cubic Cu<sub>7</sub>Al in Fm-3m, no. 225, neutral Cu vacancy (VCu) (next to 12 Cu), 32-atom cell by r2SCAN meta-GGA => DOS within ~0.4 eV of E<sub>F</sub> 0.283 states/eV per atom
tetragonal Sc<sub>4</sub>AuGa<sub>3</sub> in P4/mmm, no. 123 by r2SCAN meta-GGA => E<sub>form</sub> -0.7 eV/atom
Ba4Pt4Ga6SnPb in P1 by PET-OMAD-S (machine-learned potential) => aggregate shear-wave velocity V<sub>S</sub> 1.656 km s⁻¹, θ<sub>D</sub> from elastic constants 191.2 K
monoclinic ordered In<sub>0.75</sub>Ga<sub>0.25</sub>Sb in C2, no. 5, Sb-site Sn (SnSb) (site 1 of 2), 1 in 12 by r2SCAN meta-GGA => DOS within ~0.4 eV of E<sub>F</sub> 0.408 states/eV per atom
ScNbPd6 in P4/mmm, neutral Nb vacancy, 32-atom cell by DFT-LDA => DOS within ~0.4 eV of E<sub>F</sub> 0.536 states/eV per atom
orthorhombic ordered Cd<sub>0.4</sub>Hg<sub>0.6</sub>Te in Imm2, no. 44, (1 0 0) surface plane, 9.2 Å film by BEEF-vdW => theoretical smallest direct gap 0.887 eV
tetragonal Nb<sub>6</sub>VPt in I4/mmm, no. 139, neutral antisite vanadium on the Nb sublattice (next to 12 Nb, 1 Pt and 1 V), 32-atom cell by r2SCAN+SOC => DOS within ~0.4 eV of E<sub>F</sub> 0.899 states/eV per atom
tetragonal In<sub>6</sub>As<sub>5</sub>Sb in P-4m2, no. 115 by PET-OMat-S+D3(BJ) (machine-learned potential) => K<sub>0</sub> 51 GPa
Ta2O5 in Cmmm, Si substituting for O (site 1 of 3), 1 in 20 by v2-sregTM => theoretical maximum gap around the Fermi energy 1.849 eV, theoretical E<sub>LUMO</sub> − E<sub>HOMO</sub> 0.000 eV [experiment: undoped Ta2O5 (phase not stated): band gap = 4.0 eV (approximate)]
triclinic MgCd<sub>3</sub>Hg<sub>3</sub>S<sub>7</sub> in P1, no. 1, Cd-site Cu (CuCd) (site 1 of 3), 1 in 6 by DFT (PBEsol) => substitution energy E<sub>sub</sub> 1.4 eV
monoclinic ordered CuAlSe<sub>1.5</sub>Te<sub>0.5</sub> in C2, no. 5, Se-site P (PSe) (site 2 of 2), 1 in 12 by r2SCAN meta-GGA => substitution energy E<sub>sub</sub> 1.2 eV
argutite (germanium dioxide), Ge-site Se (SeGe), 1 in 16 by r2SCAN+D3(BJ) => theoretical maximum gap around the Fermi energy 2.205 eV, theoretical E<sub>LUMO</sub> − E<sub>HOMO</sub> 2.205 eV [experiment: undoped GeO2 (rutile, P42/mnm): band gap = 4.68 eV (10 K, optical absorption)]
KAuSe2 in P4/mbm, neutral Se vacancy, 32-atom cell by r2SCAN meta-GGA => mean outward displacement of first-shell atoms from the defect site -0.022 Å, maximum host-atom displacement 0.134 Å
triclinic V<sub>9</sub>Se<sub>8</sub> in P1, no. 1 by HSE06 hybrid DFT (remark: doubtful: it includes the strain energy of another functional's geometry) => E<sub>form</sub> -0.8 eV/atom
hexagonal KZnP in P6<sub>3</sub>/mmc, no. 194, P-site As (AsP), 1 in 8 by TM (remark: doubtful: it includes the strain energy of another functional's geometry) => substitution energy E<sub>sub</sub> 0.0 eV
Ag4Al3 in R3, neutral Ag vacancy (site 2 of 2), 28-atom cell, Ag-rich by r2SCAN meta-GGA => formation enthalpy 0.6 eV